Experimentally, KAl3(SO4)2(OH)6 (R-3m) has a formation enthalpy of -2.0608 eV/atom (alunite, 298 K, synthetic, almost stoichiometric). Within optB86b-vdW, KAl3(SO4)2(OH)6 (space group R-3m, No. 166) is found to have an E_form of -1.95 eV atom⁻¹.

Within BEEF-vdW, thiospinel manganese thiochromite is found to have an E_form of -0.81 eV atom⁻¹.

Ni2TaAl (space group Fm-3m) was studied in r2SCAN0, where its E_form equals -0.43 eV atom⁻¹.

When BeH2 (phase not stated) is measured, the formation enthalpy is -0.0665 eV/atom (298.15 K). Within r2SCAN0, α-beryllium dihydride (space group Ibam, No. 72) is found to have an E_form of -0.10 eV atom⁻¹.

When HfO2 (P21/c) is measured, the formation enthalpy is -1145 kJ/mol (298 K, Barin thermochemical tables). Within PET-MAD (a learned potential that was trained on r2SCAN), at its own relaxed structure and not DFT's, monoclinic HfO2 (space group P21/c) is found to have an E_form of -3.81 eV atom⁻¹.

Experimentally, SrSeO4 (P21/c) has a formation enthalpy of -1143 kJ/mol (298 K). Within HSEsol, SrSeO4 (strontium selenate) (space group P2_1/c, No. 14) is found to have an E_form of -1.82 eV atom⁻¹.

Cs2Hg3I8 (space group Cm, No. 8) was studied in LAK, where its E_form equals -0.72 eV atom⁻¹.

Experimentally, Bi2O2Se (I4/mmm) has a formation enthalpy of -437.7 kJ/mol, or -0.9072 eV/atom (298 K, temperature dependence of measured decomposition pressure). Bi2O2Se (bismuth oxyselenide) (space group I4/mmm, No. 139) was studied in PBE+D3, where its E_form equals -1.04 eV atom⁻¹.

Within HSEsol, KAsSe2 (space group Cc, No. 9) is found to have an E_form of -0.67 eV atom⁻¹.

MgNi3C (space group Pm-3m, No. 221) was studied in DFT (r2SCAN), where its E_form equals -0.11 eV atom⁻¹.

K3Nb2AsSe11 (space group Cc, No. 9) was studied in r2SCANh, where its E_form equals -0.88 eV atom⁻¹.

palmierite-type barium orthovanadate was studied in hybrid DFT (HSE06), where its E_form equals -2.98 eV atom⁻¹.

Within r2SCAN+rVV10, EuMg2Sb2 (space group P-3m1, No. 164) is found to have an E_form of -0.91 eV atom⁻¹.

NaOsO3 (space group Pnma, No. 62) was studied in PBE0, where its E_form equals -1.27 eV atom⁻¹.

In experiments on Tl2Te (C2/c), the formation enthalpy is -19.2 kcal/mol (298 K). Tl2Te (space group C2/c) was studied in r2SCAN, corrected for spin-orbit coupling, where its E_form equals -0.30 eV atom⁻¹.

Within BLYP, pyrite-type rhodium diselenide (space group Pa-3, No. 205) is found to have an E_form of -0.30 eV atom⁻¹.

MoSi2-type OsAl2 was studied in vdW-DF2, where its E_form equals -0.57 eV atom⁻¹.

In experiments on AlO(OH) (boehmite, Cmcm), the formation enthalpy is -985.3 kJ/mol, or -2.553 eV/atom (298 K). Within HSEsol, AlO(OH) (aluminum oxide hydroxide) (space group Pmn2_1, No. 31) is found to have an E_form of -2.47 eV atom⁻¹.

In experiments on ScIr2 (Fd-3m), the formation enthalpy is -198.9 kJ/mol (powder, direct synthesis calorimetry). Within DFT (LDA), C15 ScIr2 (space group Fd-3m) is found to have an E_form of -0.74 eV atom⁻¹.

olivine-type cadmium orthogermanate was studied in revPBE+D3, where its E_form equals -1.33 eV atom⁻¹.

Pd2Al (space group Pnma, No. 62) was studied in OFR2, where its E_form equals -0.81 eV atom⁻¹.

n = 2 Ruddlesden–Popper Sr3Ti2O7 was studied in optB88-vdW, where its E_form equals -3.43 eV atom⁻¹.

In experiments on TeI4 (phase not stated), the formation enthalpy is -35.9 kJ/mol, or -0.0744 eV/atom (298.15 K, heat of solution). Within RPBE, epsilon-tellurium(IV) iodide (remark: it relaxed far from the starting structure) is found to have an E_form of -0.14 eV atom⁻¹.

Measurements on Ba(IO3)2·H2O (C2/c) find a formation enthalpy of -1337 kJ/mol for Ba(IO3)2(H2O) (monoclinic, 298 K). Ba(IO3)2·H2O (space group C2/c) was studied in vdW-DF3-opt2, where its E_form equals -1.18 eV atom⁻¹.

Within vdW-DF3-opt2, TiRh3 (space group Pm-3m, No. 221) is found to have an E_form of -0.64 eV atom⁻¹.

When NiSO4 (Cmcm) is measured, the formation enthalpy is -872.9 kJ/mol (298.15 K). NiSO4 (nickel sulphate) (space group Cmcm, No. 63) was studied in PET-OMATPES (a learned potential that was trained on r2SCAN), at its own relaxed structure and not DFT's, where its E_form equals -1.39 eV atom⁻¹.

Experiment gives GaF3 (R-3c) a formation enthalpy of -1163 kJ/mol (298 K). GaF3 (gallium trifluoride) (space group R-3c, No. 167) was studied in r2SCAN+D3, where its E_form equals -2.92 eV atom⁻¹.

As measured, Na2Te (Fm-3m) has a formation enthalpy of -343.2 kJ/mol. Within MS2, antifluorite disodium telluride is found to have an E_form of -0.99 eV atom⁻¹.

Within DFT (r2SCAN), Tl2TeI6 (space group P21/c) is found to have an E_form of -0.45 eV atom⁻¹.

Measurements on P4S3 (Pnma) find a formation enthalpy of -37 kcal/mol, or -0.229 eV/atom (298 K). α-tetraphosphorus trisulfide was studied in HSE06+D3, where its E_form equals -0.12 eV atom⁻¹.

CdP4 (space group P21/c) was studied in MS2, where its E_form equals -0.08 eV atom⁻¹.

Measurements on Ir2S3 (Pbcn) find a formation enthalpy of -234 kJ/mol. Ir2S3 (iridium sesquisulfide) (space group Pbcn, No. 60) was studied in DFT-PBE, where its E_form equals -0.37 eV atom⁻¹.